Computed values

compound & space group & case & functional & remark & result & experimental value \\
\hline
ordered Mg0.5Zn0.5O & P3m1, trigonal & (11-20) facet, d_slab = 4.9 Å & DFT-PBEsol & - & calculated E_g 2.11 eV & Mg0.5Zn0.5O (alloy): band gap = 4.5 eV (film, metastable solid solution) \\
In3Ga2P3As2 & Imm2 & - & DFT (LDA) & - & hole effective mass (harmonic mean over directions) 0.079 mₑ; polycrystalline shear modulus in the Voigt-Reuss-Hill approximation 37.47 GPa; VRH Young's modulus 95.81 GPa & - \\
ordered NiGe0.5Si0.5 & Pmm2, orthorhombic & - & RPBE & doubtful: it includes the strain energy of another functional's geometry & formation energy -0.27 eV/atom & - \\
HfTiSi4 & F222 & neutral O interstitial, 36-atom cell, from the pure elements & DFT-r2SCAN & doubtful: it includes the strain energy of another functional's geometry & E_f -1.32 eV & - \\
Zr3NbC4 & R-3m, rhombohedral & neutral zirconium vacancy (site 1 of 2), periodic cell with 32 atoms & DFT-PBEsol & - & mean outward displacement of first-shell atoms from the defect site 0.074 angstrom; maximum atomic displacement in the host lattice 0.080 angstrom & - \\
EuMnCoAs2 & I-4m2, tetragonal & - & DFT-PBEsol & - & magnetization M 1.37 Bohr magnetons per atom & - \\
zinc-blende ZnS & F-43m & (110) surface, 3.8 Å film & DFT-PBE & - & ionisation energy 6.08 eV & ionisation energy = 7.5 eV ((110) face, photoemission) \\
NaMgF3 & Cmcm, orthorhombic & - & DFT-PBEsol & - & volume 11.0 Å3/atom & NaMgF3 (Pnma): volume = 11.29 Å³/atom (300 K, diffraction) \\
Cs2Pd3Se4 & Fmmm, orthorhombic & - & rev-vdW-DF2 & - & formation energy -0.72 eV/atom & - \\
InGa2PAs2 & P3m1 & (11-20) surface, 8.2 Å film & DFT-PBE & - & electron affinity χ 3.90 eV & - \\
CrSiTe3 & - & neutral Cr-on-Si antisite in a sheet, 30-atom cell, from the pure elements & DFT-PBEsol & - & E_f 1.35 eV & - \\
Co & - & (0001) film, slab thickness of about 12 Å & DFT-PBEsol & - & magnetization M 1.67 Bohr magnetons per atom & - \\
MnFeNi2 & P4mm, tetragonal & - & MEAM (force field) & - & bulk modulus K 166 GPa & - \\
Sn2Si4C3Ge3 & P3m1, trigonal & neutral silicon vacancy (site 2 of 4), periodic cell with 36 atoms & DFT-PBE & - & DOS within ~0.4 eV of E_F 0.179 states/eV per atom & - \\
ScAlTaVO8 & I-4, tetragonal & - & DFT-HSE06 & - & calculated E_g 3.72 eV & - \\
MnNiP & Pnma, orthorhombic & (010) facet, d_slab = 5.2 Å & PET-OMat-S (machine-learned potential) & - & γ_surf 1.69 J/m^2 & - \\